Simulation summary

formula & space group & case & theory & remark & result & experimental value \\
\hline
triclinic Al$_{16}$Ga$_7$In$_8$AgO$_{48}$ & P1, #1 & - & HSE & - & calculated band gap with spin-orbit coupling 2.75 eV; density 4.81 g/cm³; energy above competing phases 109 meV/atom & - \\
hexagonal Ga$_5$Hf$_{14}$Sc$_2$C$_{10}$Br & P$\bar{6}$m2, #187 & - & r²SCAN & - & volume 15.3 Å³ per atom & - \\
tetragonal V$_8$MnAl intermetallic & P4/m, #83 & - & r²SCAN & the magnetic order is undecided & net magnetic moment 0.25 μB per atom & - \\
hexagonal potassium neodymium telluride (K$_2$Nd$_{18}$Te$_{21}$) & P$\bar{6}$2m, #189 & - & r2SCAN+rVV10 & - & bulk modulus 42 GPa & - \\
orthorhombic Ba$_3$GeO & Pnma, #62 & start: r²SCAN & G0W0@r2SCAN & - & least direct gap by G0W0 from r2SCAN 0.77 eV; excess of the least direct gap over the band gap by G0W0 from r2SCAN 0.00 eV & optical gap 0.58 eV (at an unstated temperature, by diffuse reflectance, on a polycrystal) \\
rhombohedral lithium zinc osmium oxide (Li$_2$ZnOsO$_6$) & R3, #146 & - & r2SCAN+rVV10 & - & volume 9.7 Å³ per atom & - \\
triclinic bismuth manganese oxide (Bi$_2$Mn$_4$O$_{17}$) & P$\bar{1}$, #2 & - & r2SCAN+rVV10 & - & density 4.54 g/cm³; energy above competing phases 249 meV/atom; cohesive energy 4.08 eV/atom & - \\
A15 Mo$_3$Ge(221) & Pm$\bar{3}$n, #223 & - & r²SCAN & - & work function 4.17 eV & - \\